Calculated properties

Within DFT-PBE, GaInAsSb (11-20) (No. 156) (film 6.6 angstroms in thickness) is found to have a surface energy of 0.40 J/m².
Na2LiN3C3O3 (No. 8) was studied in SCAN, where its hole mass (harmonic mean over directions) equals 2.478 m_e.
AlPO4 (001) (No. 4) (film 13.4 angstroms in thickness) was studied in DFT (LDA), where its ionization potential equals 8.15 eV.
Within DFT-PBE, NbReSi (10-10) (No. 189) (film 17.8 angstroms in thickness) is found to have a surface energy of 2.56 J/m².
Within DFT-PBEsol, ordered In0.5Al0.5P (No. 31) is found to have a volume of 22.7 Å³ per atom.
NaSrAs (10-10) (No. 189) (film 20.2 angstroms in thickness) was studied in PBE0@PBE, where its calculated band gap equals 1.74 eV.
Within PBE+D3(BJ), a two-dimensional crystal of In2Ga2Se3Te (No. 6) (thickness 1 layer) is found to have a formation energy of -0.38 eV per atom.
Within DFT-r2SCAN, TlBiS2 (R-3m) is found to have a volume of 27.3 Å³ per atom. In experiments on it, the volume is 26.59 Å³/atom (295 K, diffraction).